crystal & symmetry & case & functional & remark & result & experimental value \\
\hline
Fe2Co3Ni3 & Pmmm & - & PET-OMat-S (machine-learned potential) & - & bulk modulus 181 GPa & - \\
cubic HfZr$_{3}$O$_{8}$ & P-43m & - & PBEsol & - & formation energy -3.6 eV/atom & - \\
AlPb2TaO6 & Fm-3m & on the lattice of ScPb2TaO6 & rSCAN & - & calculated band gap 3.2 eV & - \\
Ga₂SSeTe & - & ultrathin sheet & PBEsol & - & mean distance to the nearest neighbour 2.530 Å; height between the outermost atoms 6.406 Å; lattice constant a 3.688 Å; mean distance from the Ga site to its first shell of neighbours 2.597 Å & - \\
rock-salt zirconium(III) nitride & Fm-3m & - & PET-MAD-S 1.6 (machine-learned potential) & - & shear modulus (Hill average) 132.1 GPa; Young's modulus (Hill average) 327.5 GPa; elastic constant C11 478.7 GPa; elastic constant C12 75.14 GPa; elastic constant C44 98.84 GPa; Poisson's ratio (Hill average) 0.240 & shear modulus = 153 GPa (rock salt, average shear modulus), Young's modulus = 510 GPa (fcc), C11 = 471 GPa (295 K, neutron scattering), C12 = 88 GPa (rock salt), C44 = 138 GPa (295 K, neutron scattering), Poisson's ratio = 0.26 \\
rock-salt scandium monosulphide & - & (111) biaxial strain, ε$_{∥}$ = +4.5%, ε$_{⊥}$ = 0 & PBE & without LO-TO splitting & highest zone-center phonon frequency 254 cm-1 & - \\
moly disulfide & - & 2D sheet & MS2 & - & ionization energy 6.1 eV & - \\
Ga2B4N3P3 & Amm2 & - & PET-OMAD-S+D3(BJ) (machine-learned potential) & - & lowest optical phonon at the zone centre (negative if imaginary) -142.4 cm⁻¹ & - \\
orthorhombic Mo$_{3}$WNb & Fmm2 & +2% (001) biaxial strain & MACE-MPA-0 (machine-learned potential) & - & energy relative to the unstrained cell 16.18 meV/atom; mean in-plane stress, positive in tension 7.649 GPa & - \\
tetragonal ZnMg$_{3}$O$_{4}$ & P4/mmm & - & PBE & - & volume 10 Å³/atom & - \\
GaAlPSb & Pmm2 & - & PBE & - & calculated smallest direct gap 0.349 eV & - \\
orthorhombic TiHfSi$_{4}$ & Amm2 & [100] axis strained uniaxially by +1.5% & r²SCAN+rVV10 & - & density of states within about 0.2 eV of the Fermi level 0.213 states/eV per atom & - \\